Q: What does PBEsol give for Sr3CoIrO6 [R-3c] (+4.5% biaxial strain in the (0001) plane, other dimensions held)?
A: The magnetic moment is 0.36 μB per atom.

Task: estimate the PBEsol result for AlGaInSb<sub>3</sub> [Imm2].
Answer: min. optical phonon freq. at Γ (imag. as negative) 41.04 cm⁻¹

Task: estimate the PET-OMat-S (machine-learned potential) result for TiMoAlC [P-3m1] (+2% biaxial strain in the (0001) plane).
Answer: E<sub>strained</sub> − E<sub>unstrained</sub> 10.66 meV/atom and mean in-plane stress σ<sub>∥</sub> (positive = tensile) 6.105 GPa

Q: What does PBEsol give for rock-salt GaAs [Fm-3m]?
A: The N(E) within ~0.2 eV of E<sub>F</sub> is 0.575 states/eV per atom and the average band velocity magnitude at E<sub>F</sub> is 9.420 10⁵ m/s.

Task: estimate the r2SCAN result for PbInTe [R-3m] (under 4.5 GPa).
Answer: N(E) within ~0.2 eV of E<sub>F</sub> 0.199 states/eV per atom

Q: What does HSE06 give for a 2D form of BN (boron nitride) (biaxial strain ε<sub>∥</sub> = +1.5%)?
A: The computed energy gap is 5.67 eV.

Q: What does PW91 give for ordered Sn<sub>0.5</sub>Si<sub>0.5</sub>O<sub>2</sub> [C222<sub>1</sub>]?
A: The hole effective mass (harmonic mean over directions) is 3.729 m_e.

Q: What does rev-vdW-DF2 give for CuO (cupric oxide) [P4/nmm]?
A: The crystallographic density D<sub>x</sub> is 5.588 g/cm³, the ⟨d<sub>NN</sub>⟩ is 1.946 Å, the unit-cell edge length a is 3.839 Å, the c-axis lattice parameter is 3.207 Å and the Cu-site bond length averaged over the 4 nearest neighbours is 1.946 Å.
Experiment gives CuO (tenorite, C2/c) a density of 6.5 g/cm³ (mineral specific gravity).

Q: What does PBEsol give for CePd2Ga2 [P4/nmm] (+0.75% biaxial strain in the (110) plane)?
A: The average volume per atom is 18.4 A^3/atom.

Q: What does PBE give for fcc copper?
A: The c<sub>44</sub> is 76.68 GPa, the Poisson's ratio (Voigt–Reuss–Hill average) is 0.340, the polycrystalline longitudinal elastic wave velocity v<sub>l</sub> is 4.830 km/s, the v<sub>t</sub> (polycrystal) is 2.380 km/s and the elastic-constant Debye temperature T<sub>D</sub> is 346.7 K.
In experiments on it, the C44 is 75.8 GPa (fcc, single crystal, listed beside 0 K calculations), the Poisson's ratio is 0.33 (fcc, polycrystal), the longitudinal speed of sound is 4.76 km/s (polycrystal, 295 K), the transverse speed of sound is 2.27 km/s (298 K) and the Debye temperature is 343 K (low-temperature value).

Q: What does PBE0@PBE give for a sheet of BO2N (+1% uniaxial strain in its plane, at right angles to a shortest lattice vector) (remark: doubtful)?
A: The E<sub>vac</sub> − E<sub>CBM</sub> is 5.82 eV.

Task: estimate the PET-OMat-S (machine-learned potential) result for TaGaCd<sub>2</sub>As<sub>4</sub> [Pmm2].
Answer: incompressibility 52 GPa